Computed values

Al5P3As2 (space group C2), on the lattice of Ga5P3As2 by HSE06@PBE → calculated minimum direct energy gap 2.577 eV
bismuthinite (bismuth trisulfide) (space group Pnma), under biaxial strain of +3% in the (100) plane by DFT (LDA) → calculated minimum direct energy gap 1.261 eV; vs measured: Bi2S3 (Pnma): smallest direct gap 1.7 eV (electrodeposited film)
NaBa2O6I (space group Fm-3m) by DD-RSH-CAM → calculated minimum direct energy gap 6.065 eV
BaNaAlF6 (space group P312), pressurized to 1.5 GPa by GW (G0W0 from HSE06) → calculated minimum direct energy gap 11.39 eV
Ga8Te5Se3 (space group Pm), Pm order with 53% unlike pairs by B3PW91 → calculated minimum direct energy gap 1.569 eV
Cs3RbNa2BiAs (space group P3m1) by DFT-HSE06 → calculated minimum direct energy gap 0.545 eV
ordered In0.25Al0.75P0.75Sb0.25 (space group Pmm2) by rev-vdW-DF2 → calculated minimum direct energy gap 0.909 eV
TlI-type stannous sulfide, -0.8% axial strain in the [010] direction by r²SCAN+rVV10 → calculated minimum direct energy gap 0.876 eV; vs measured: unstrained SnS (Pnma): smallest direct gap 1.23 eV (20 K, photoreflectance)
Sb2SSe2 (space group R3m) by evGW@r²SCAN → calculated minimum direct energy gap 0.674 eV; vs measured: Sb2SSe2 (alloy, Pnma): band gap 1.25 eV (nanostructure, optical absorption)
Zr3PtS6Se2 (space group P3m1) by HSE06+D3(BJ) → calculated minimum direct energy gap 1.769 eV
InGaAl4Se6 (space group Cm), applied [010]–[001] shear of +1.12% by rev-vdW-DF2 → calculated minimum direct energy gap 1.457 eV
NaLiGeTeO6 (space group R3) by DD-PBE0 → calculated minimum direct energy gap 6.812 eV, median optical excitation energy 13.52 eV
Ge4TeF6 (space group R3) by r²SCAN+rVV10 → calculated minimum direct energy gap 1.624 eV
SbNO2F6 (space group Cmmm), pressurized to 4 GPa by HSE06+D3 → calculated minimum direct energy gap 6.238 eV, median optical excitation energy 14.19 eV
In3Al3Sb2As4 (space group P3m1) by GW (G0W0 from HSE06) → calculated minimum direct energy gap 1.101 eV, median optical excitation energy 4.646 eV
ZnSb2SeSCl2 (space group Cm), at the lattice parameters of HgSb2SeSCl2 by DFT-HSE06 → calculated minimum direct energy gap 1.326 eV, median optical excitation energy 3.798 eV